DFT results

HfPd2O6 (space group P-31m) was studied in hybrid DFT (HSE06), where its atomic volume equals 11.0 A^3/atom.
Within DFT (PBEsol), Ag5Li3 (space group P4/mmm, No. 123) (at 3 GPa) is found to have an atomic volume of 16.0 A^3/atom.
PtCo2CuRuAl5 (space group Cm, No. 8) (uniaxial strain ε = +1.5% along [010]) was studied in DFT (PBEsol), where its atomic volume equals 13.9 A^3/atom.
Within r2SCAN+SOC, V2WSi6 (space group C222, No. 21) is found to have an atomic volume of 12.8 A^3/atom.
Within DFT (PBEsol), Ti3MoSi4 (space group Pm, No. 6) (biaxially strained by -1.5% in the (001) plane) is found to have an atomic volume of 14.1 A^3/atom.
SrMg2P2O8 (space group P-3, No. 147) was studied in hybrid DFT (HSE06), where its atomic volume equals 14.4 A^3/atom.
TaNi5 (space group P-62m, No. 189) was studied in SevenNet-l3i5 (machine-learned potential), where its atomic volume equals 11.8 A^3/atom.
Within DFT (PBEsol), Nb3As2 (space group P4/m) is found to have an atomic volume of 16.8 A^3/atom.
Within DFT-LDA, Sr2Pd2Ag (space group C2/c) is found to have an atomic volume of 22.5 A^3/atom.
Within SevenNet-l3i5+D3(BJ) (machine-learned potential), SnTeS4 (space group P-1) (-1% biaxial strain in the (100) plane) is found to have an atomic volume of 23.2 A^3/atom.
Fe2B (space group I4/mcm, No. 140) (at 3 GPa) was studied in DFT (PBEsol), where its atomic volume equals 8.5 A^3/atom. Experimentally, Fe2B (I4/mcm) at ambient pressure has a volume of 9.24 Å³/atom (diffraction).
Within PBEsol+SOC, Ta4Pt5Pd (space group P4/mmm, No. 123) (uniaxial strain ε = +4.5% along [100]) is found to have an atomic volume of 16.0 A^3/atom.
Ba2CoNi3P8 (space group P-4m2, No. 115) was studied in SevenNet-l3i5 (machine-learned potential), where its atomic volume equals 17.7 A^3/atom.
W3S2Te4 (space group P3m1, No. 156) was studied in r2SCAN+rVV10, where its atomic volume equals 23.6 A^3/atom.
Within DFT (PBEsol), MnPd5 (space group Amm2) (-0.75% uniaxial strain along [100]) is found to have an atomic volume of 14.4 A^3/atom.
Within DFT (PBEsol), Pt8SbP2 (space group C2/m, No. 12) is found to have an atomic volume of 15.8 A^3/atom.
Within MACE-MPA-0 (machine-learned potential), Cu7PtIn (space group Imm2, No. 44) is found to have an atomic volume of 13.5 A^3/atom.
Within hybrid DFT (HSE06), Hg2Mg4SeTe5 (space group P3m1, No. 156) is found to have an atomic volume of 33.0 A^3/atom.
Within DFT (PBEsol), Ce2NOCl (space group P3m1) (P3m1 order with 50% unlike pairs) is found to have an atomic volume of 18.6 A^3/atom.
FePt2Ni3 (space group Pmmm, No. 47) (at 4 GPa) was studied in DFT (PBEsol), where its atomic volume equals 12.0 A^3/atom.
YInOSe2 (space group P4/nmm, No. 129) was studied in DFT (PBEsol), where its atomic volume equals 20.7 A^3/atom.
AsS2 (space group C2/m, No. 12) was studied in r2SCAN+D3(BJ), where its atomic volume equals 22.9 A^3/atom.
Pt2In (space group P63/mmc) (-1% biaxial strain in the (0001) plane) was studied in MACE-MPA-0 (machine-learned potential), where its atomic volume equals 17.0 A^3/atom.
Within DFT (PBEsol), CdRhCl6 (space group R-3, No. 148) is found to have an atomic volume of 21.7 A^3/atom.
Within BEEF-vdW, Mg4CuPdGe2 (space group P-6m2, No. 187) (uniaxial strain ε = +2% along [1-100]) is found to have an atomic volume of 18.6 A^3/atom.
Within DFT (r2SCAN), RuPtRhAl (space group F-43m) is found to have an atomic volume of 14.2 A^3/atom.
Within SCAN, Sc3SnO (space group Pm-3m, No. 221) is found to have an atomic volume of 17.5 A^3/atom.
Within r2SCAN+D3(BJ), HfZr3STe7 (space group P3m1, No. 156) (at 1.5 GPa) is found to have an atomic volume of 28.3 A^3/atom.
Within hybrid DFT (HSE06), Cs2SrSe2O8 (space group R-3m, No. 166) is found to have an atomic volume of 18.3 A^3/atom.
Rh21B6Sn2 (space group Fm-3m, No. 225) was studied in MACE-MPA-0 (machine-learned potential), where its atomic volume equals 12.8 A^3/atom.
PtCo2 (space group Fd-3m) was studied in MACE-MPA-0 (machine-learned potential), where its atomic volume equals 12.5 A^3/atom.
Nb8Re (space group I4/mmm, No. 139) was studied in SCAN+rVV10, where its atomic volume equals 17.3 A^3/atom.